First-principles data

| formula | symmetry | system | method | remark | result | experiment |
|---|---|---|---|---|---|---|
| potassium zinc chromium fluoride (K2ZnCrF7) | Imma, No. 74 | - | DFT (r2SCAN) | - | largest local spin magnetic moment μ_spin 2.870 Bohr magnetons | - |
| VS2 | Pa-3 | -1% biaxial strain in the (001) plane | revPBE | - | largest local spin magnetic moment μ_spin 1.578 Bohr magnetons | - |
| NaMnSbO4 | P4322 | - | PBE+U | - | largest local spin magnetic moment μ_spin 4.600 Bohr magnetons | - |
| yttrium bismuth chromium oxide (YBiCr2O6) | R3, No. 146 | - | DFT (PBE) | - | largest local spin magnetic moment μ_spin 2.461 Bohr magnetons; direction-averaged hole mass mh (harmonic mean) 1.476 m0 | - |
| magnesium vanadium chromium oxide (Mg2VCr2O8) | Cmce, No. 64 | - | DFT (r2SCAN) | - | largest local spin magnetic moment μ_spin 1.920 Bohr magnetons | - |
| Sr2Mn2O5 | Pbam | - | DFT (PBEsol) | not the ground state | largest local spin magnetic moment μ_spin 3.484 Bohr magnetons | ordered moment 3.44 μB (for Mn, at 20 K, by neutron diffraction, on a powder) |
| sodium manganese lead fluoride (NaMn2PbF9) | C2/c, No. 15 | - | PBE+U | - | largest local spin magnetic moment μ_spin 3.880 Bohr magnetons | - |
| intermetallic Eu4IrCd | F-43m, No. 216 | - | PBE+U | - | largest local spin magnetic moment μ_spin 6.810 Bohr magnetons | - |
| lithium niobium cobalt oxide (Li4NbCo3O8) | R-3m, No. 166 | - | DFT (PBE) | - | largest local spin magnetic moment μ_spin 2.703 Bohr magnetons | - |
| Ta3VO8 | Immm | at 20 GPa | DFT (PBEsol) | doubtful | largest local spin magnetic moment μ_spin 1.807 Bohr magnetons | - |
| KMnTiO4 | Pmc21 | - | DFT (r2SCAN) | - | largest local spin magnetic moment μ_spin 3.760 Bohr magnetons | - |
| cesium zinc iron fluoride (CsZnFeF6) | Imma, No. 74 | - | DFT (r2SCAN) | - | largest local spin magnetic moment μ_spin 4.270 Bohr magnetons | - |